- Al2Rh2CoFeTi2 (P-4m2): DFT (r2SCAN) resistivity–mean free path product along the worst axis 40.1 ×10⁻¹⁶ Ω m²
- SnZrMg (Pnma), 119Sn Mössbauer parameters: DFT (r2SCAN) chemical isomer shift of tin relative to SnO2 or CaSnO3 1.70 mm/s, electric quadrupole splitting at the tin nucleus -0.79 mm/s, tin electric field gradient (Vzz) 9.37 ×10²¹ V/m², (Vxx − Vyy)/Vzz at the Sn site 0.27
- CoSbS (Pbca): DFT (r2SCAN) r²SCAN energy gap without spin-orbit interaction 0.64 eV [lab value: band gap 0.62 eV (single crystal, 10 K, absorption edge in optical conductivity)]
- W3Ta5 (P4/mmm): DFT (r2SCAN) first-neighbor distance r(Ta–W) 2.77 Å
- VNiRh2 (P4/mmm): DFT (r2SCAN) mean atomic volume 12.7 Å³ per atom
- Ru2NiSc4 (R-3m): DFT (r2SCAN) Sc 3d orbital occupancy per atom 1.8, Sc 3d-band center vs. EF (occupied states) -1.80 eV, Ni 3d orbital occupancy per atom 8.9, Ni 3d-band center vs. EF (occupied states) -1.73 eV, Ru 4d orbital occupancy per atom 7.7, Ru 4d-band center vs. EF (occupied states) -1.89 eV
- Pt4Ti (P4/mmm): DFT (r2SCAN) formation energy from the elements -0.76 eV per atom
- HfTi2Ir (Immm): DFT (r2SCAN) electronic density of states at the Fermi level N(EF) 0.70 per eV per atom
- VCa2O4Cl (Pbcm): DFT (r2SCAN) mean net atomic charge of Ca from Bader analysis 1.64 e, mean net atomic charge of V from Bader analysis 2.23 e, mean net atomic charge of O from Bader analysis -1.17 e, mean net atomic charge of Cl from Bader analysis -0.81 e
- Al2YGe2 (P-3m1): DFT (r2SCAN) resistivity–mean free path product along the worst axis 88.3 ×10⁻¹⁶ Ω m²
- La5BiSb4 (Immm), 121Sb Mössbauer spectrum: r2SCAN+rVV10 average Mössbauer isomer shift (IS) referenced to InSb 1.06 mm/s
- CoAgAsO4 (I-4): r2SCAN+U mh* (ab plane) 3.5 m0, hole effective mass along the c axis 16 m0
- CsMnPO3F3 (C2221): r2SCAN+U formation energy from the elements -2.71 eV per atom
- Ca2ZnP2 (Cmc21): DFT (r2SCAN) Zn 3d orbital occupancy per atom 10, centroid of the occupied Zn 3d PDOS (E_VBM = 0) -7.08 eV, P 3p orbital occupancy per atom 4.9, centroid of the occupied P 3p PDOS (E_VBM = 0) -1.98 eV
- Ca4SbNSe (Cmcm): r2SCAN+rVV10 shifted to the HSE06 gap calculated onset energy in excess of the band gap Eg 0.40 eV, photon energy hν at the 10 per micron onset of direct absorption 2.89 eV, direct absorption coefficient at 589 nm 1.8 per μm, ideal solar cell efficiency for a 0.5 μm thick absorber with direct absorption only 16.9 %
- Pt3Pd2Mn3 (Cmmm): DFT (r2SCAN) first-neighbor distance r(Mn–Pt) 2.66 Å, first-neighbor distance r(Pd–Pt) 2.74 Å
- Zn4Cu2Rh (Cmmm): DFT (r2SCAN) mean net atomic charge of Rh from Bader analysis -0.74 e, mean net atomic charge of Cu from Bader analysis -0.15 e, mean net atomic charge of Zn from Bader analysis 0.26 e
- Tl2Pu2Br7 (Cmmm): r2SCAN+U spontaneous magnetization 0.32 T, spin polarisation at the Fermi level 100 %
- Ca4Ag2ZnGa (R-3m): DFT (r2SCAN) 450 nm reflectance 46 %, 550 nm reflectance 32 %, 633 nm reflectance 64 %, 650 nm reflectance 68 %
- C14H13NO2 (P-1): r2SCAN+rVV10 shifted to the HSE06 gap photon energy hν at the 1 per micron onset of direct absorption 3.06 eV, calculated onset energy in excess of the band gap Eg 0.02 eV, photon energy hν at the 10 per micron onset of direct absorption 3.10 eV, direct absorption coefficient at 589 nm 0.00 per μm, ideal solar cell efficiency for a 0.5 μm thick absorber with direct absorption only 3.8 %
- Tl2CeAg2Te4 (C2/m): r2SCAN+rVV10 Pugh's ratio B/G 2.26, longitudinal sound velocity 2.67 km/s, vt 1.41 km/s, vm 1.58 km/s, TD 151 K, minimum lattice thermal conductivity κ_min 0.31 W m⁻¹ K⁻¹
- PdK3O2 (Pnnm): DFT (r2SCAN) formation energy from the elements -1.02 eV per atom
- InZn2Ca4 (R-3m): DFT (r2SCAN) Bader volume averaged over Ca sites 18.0 Å³, Bader volume averaged over Zn sites 44.7 Å³, Bader volume averaged over In sites 40.6 Å³
- Rb2PbC2O6 (R-3m): DFT (r2SCAN) Rb 4p orbital occupancy per atom 6.0, centroid of the occupied Rb 4p PDOS (E_VBM = 0) -9.36 eV, Pb 6s orbital occupancy per atom 1.9, centroid of the occupied Pb 6s PDOS (E_VBM = 0) -5.42 eV, Pb 6p orbital occupancy per atom 0.9, centroid of the occupied Pb 6p PDOS (E_VBM = 0) -4.77 eV